Calculations on cubic francium rubidium copper fluoride (Fr2RbCuF6) (space group Fm-3m, cubic) with HSE06 yield a calculated min. direct gap of 4.30 eV and a bandgap calculated with spin–orbit coupling (SOC) of 4.29 eV.
With HSE06, we obtain for Cs3UPu2Se6 (space group C2/m) a calculated min. direct gap of 0.93 eV.
With GW (G₀W₀@r2SCAN), we obtain for silicon a calculated min. direct gap of 3.39 eV, a quasiparticle renormalization factor Z at the VBM of 0.77 and a quasiparticle renormalization factor Z at the CBM of 0.79. Measurements on it find a smallest direct gap of 3.4 eV (300 K).
Calculations on orthorhombic barium titanium oxide (BaTi6O11) (space group Cmc21, orthorhombic) with HSE06 yield a calculated min. direct gap of 1.23 eV.
Calculations on monoclinic rubidium bismuth plutonium telluride (Rb3Bi2PuTe6) (space group C2/m, monoclinic) with HSE06 yield a calculated min. direct gap of 2.26 eV.
With r2SCAN+rVV10, we obtain for Tl3Sm3HfS8 (space group R-3m) (remark: 4f levels left out) a calculated min. direct gap of 1.26 eV, a bandgap calculated with spin–orbit coupling (SOC) of 1.23 eV and a calculated minimum direct band gap with spin-orbit coupling of 1.23 eV.
With r2SCAN+rVV10, we obtain for FrLa2AgS4 (space group Cmcm) a calculated min. direct gap of 1.76 eV, a bandgap calculated with spin–orbit coupling (SOC) of 1.74 eV and a calculated minimum direct band gap with spin-orbit coupling of 1.74 eV.
Calculations on monoclinic TcBr3Cl (space group Cc, monoclinic) with HSE06 yield a calculated min. direct gap of 2.41 eV.
Calculations on monoclinic rubidium thallium chloride (Rb3TlCl6) (space group P21/c, monoclinic) with r2SCAN+rVV10 yield a calculated min. direct gap of 2.77 eV and a bandgap calculated with spin–orbit coupling (SOC) of 2.78 eV.
Calculations on monoclinic rubidium bismuth uranium selenide (Rb2Bi2USe6) (space group C2/m, monoclinic) with HSE06 yield a calculated min. direct gap of 2.45 eV.
Calculations on tetragonal Cs2PdBrCl5 (space group I4mm, tetragonal) with HSE06 yield a calculated min. direct gap of 2.16 eV, a bandgap calculated with spin–orbit coupling (SOC) of 1.92 eV and a calculated minimum direct band gap with spin-orbit coupling of 2.15 eV.
Calculations on monoclinic C3H7N3O5 (space group C2/c, monoclinic) with GW (G₀W₀@r2SCAN) yield a calculated min. direct gap of 8.59 eV, a quasiparticle renormalization factor Z at the VBM of 0.80 and a quasiparticle renormalization factor Z at the CBM of 0.83.
Calculations on monoclinic Eu2GeSe4 (space group P21, monoclinic) with HSE06 yield a calculated min. direct gap of 1.63 eV.
With HSE06, we obtain for tetragonal lithium strontium silver oxide (LiSr2AgO4) (space group P4/mmm, tetragonal) a calculated min. direct gap of 2.32 eV and a bandgap calculated with spin–orbit coupling (SOC) of 2.22 eV.
With GW (G₀W₀@r2SCAN), we obtain for orthorhombic GeAsSe (space group Pnna, orthorhombic) a calculated min. direct gap of 2.64 eV, a quasiparticle renormalization factor Z at the VBM of 0.76, a quasiparticle renormalization factor Z at the CBM of 0.78, a bandgap calculated with spin–orbit coupling (SOC) of 2.52 eV and a calculated minimum direct band gap with spin-orbit coupling of 2.62 eV.
With HSE06, we obtain for NaLiZnS2 (space group P3m1) a calculated min. direct gap of 3.07 eV and a bandgap calculated with spin–orbit coupling (SOC) of 3.05 eV. Experimentally, NaLiZnS2 (alloy, P-3m1) has a band gap of 3.41 eV (UV-Vis transmission).
Calculations on monoclinic barium platinum rhenium oxide (Ba4PtRe2O12) (space group C2/m, monoclinic) with HSE06 yield a calculated min. direct gap of 2.11 eV, a bandgap calculated with spin–orbit coupling (SOC) of 1.66 eV and a calculated minimum direct band gap with spin-orbit coupling of 1.90 eV.
With HSE06, we obtain for monoclinic lanthanum vanadium oxide (La5V2O12) (space group C2, monoclinic) a calculated min. direct gap of 2.98 eV.
Calculations on CsScCl4 (space group Pbcn) with r2SCAN+rVV10 yield a calculated min. direct gap of 4.47 eV.
With r2SCAN+rVV10, we obtain for C22H18Cl2N2Pd (space group P-1) a calculated min. direct gap of 2.75 eV.
With r2SCAN+rVV10, we obtain for monoclinic C12N2F10 (space group C2/c, monoclinic) a calculated min. direct gap of 2.05 eV.
Calculations on trigonal BaNiIO6 (space group P312, trigonal) with r2SCAN yield a calculated min. direct gap of 0.74 eV and a bandgap calculated with spin–orbit coupling (SOC) of 0.59 eV.
Calculations on orthorhombic CaCoSi4O10 (space group Ccce, orthorhombic) with HSE06 yield a calculated min. direct gap of 4.72 eV.
Calculations on monoclinic C12H18CuN4O4 (space group P21, monoclinic) with HSE06 yield a calculated min. direct gap of 3.41 eV.
Calculations on monoclinic rubidium potassium iron chloride (RbKFeCl4) (space group P21, monoclinic) with HSE06 yield a calculated min. direct gap of 3.71 eV.
Calculations on AgScCr2O8·2H2O (space group P-1) with HSE06 yield a calculated min. direct gap of 2.93 eV and a bandgap calculated with spin–orbit coupling (SOC) of 2.80 eV.
Calculations on orthorhombic Rb2Be2Si2O7 (space group Pnn2, orthorhombic) with HSE06 yield a calculated min. direct gap of 6.24 eV and a bandgap calculated with spin–orbit coupling (SOC) of 6.24 eV.
Calculations on trigonal cesium calcium mercury fluoride (Cs3CaHg2F9) (space group P-3m1, trigonal) with HSE06 yield a calculated min. direct gap of 4.04 eV, a bandgap calculated with spin–orbit coupling (SOC) of 3.93 eV and a calculated minimum direct band gap with spin-orbit coupling of 3.93 eV.
With HSE06, we obtain for trigonal lanthanum manganese gallium oxide (La3MnGa5O14) (space group P321, trigonal) a calculated min. direct gap of 4.23 eV.
With HSE06, we obtain for rhombohedral rubidium neptunium iodide (Rb2NpI6) (space group R-3, rhombohedral) a calculated min. direct gap of 2.28 eV.
With HSE06, we obtain for cubic Na6O(PO4)I (space group F-43m, cubic) a calculated min. direct gap of 4.13 eV, a bandgap calculated with spin–orbit coupling (SOC) of 4.04 eV and a calculated minimum direct band gap with spin-orbit coupling of 4.11 eV.
With HSE06, we obtain for monoclinic cesium indium selenide (CsInSe2) (space group C2/c, monoclinic) a calculated min. direct gap of 2.71 eV, a bandgap calculated with spin–orbit coupling (SOC) of 2.57 eV and a calculated minimum direct band gap with spin-orbit coupling of 2.57 eV. When CsInSe2 (phase not stated) is measured, the band gap is 2.81 eV.